Simulation summary

Task: estimate the r²SCAN+rVV10 result for body-centered cubic Na.
Answer: isotropic shear modulus 2.97 GPa, isotropic Young's modulus 7.91 GPa, isotropic Poisson's ratio 0.332, elastic constant C11 9.0 GPa, elastic constant C12 7.3 GPa and elastic constant C13 7.3 GPa
Measurements on it find a shear modulus of 2.53 GPa, a Young's modulus of 6.8 GPa (bcc), a Poisson's ratio of 0.315, a C11 of 7.3 GPa (300 K) and a C12 of 6.22 GPa (single crystal, 299 K, low reliability).

Task: estimate the PBE+D3 result for bcc Fe.
Answer: isotropic shear modulus 99.4 GPa, isotropic Young's modulus 258 GPa, isotropic Poisson's ratio 0.298, elastic constant C11 309 GPa, elastic constant C12 165 GPa and elastic constant C13 165 GPa
Experimentally, Fe (Im-3m) has a shear modulus of 83 GPa (298 K), a Young's modulus of 211 GPa (bcc), a Poisson's ratio of 0.293 (293 K, soft), a C11 of 237 GPa (bcc, 250 K) and a C12 of 135 GPa (single crystal, 293 K).

Task: estimate the DFT (r2SCAN) result for rock salt RbF (space group Fm-3m, #225) (remark: of the electrons alone, at long wavelengths).
Answer: refractive index 1.43 and birefringence 0.000
When it is measured, the refractive index is 1.397 (at 589 nm).

Q: What does revPBE give for Tl4CdI6 (space group P4/mnc, #128) (remark: it relaxed far from the starting structure)?
A: The volume is 48.0 Å³ per atom.
Measurements on Tl4CdI6 (P4/mnc) find a volume of 37.19 Å³/atom (293 K, diffraction).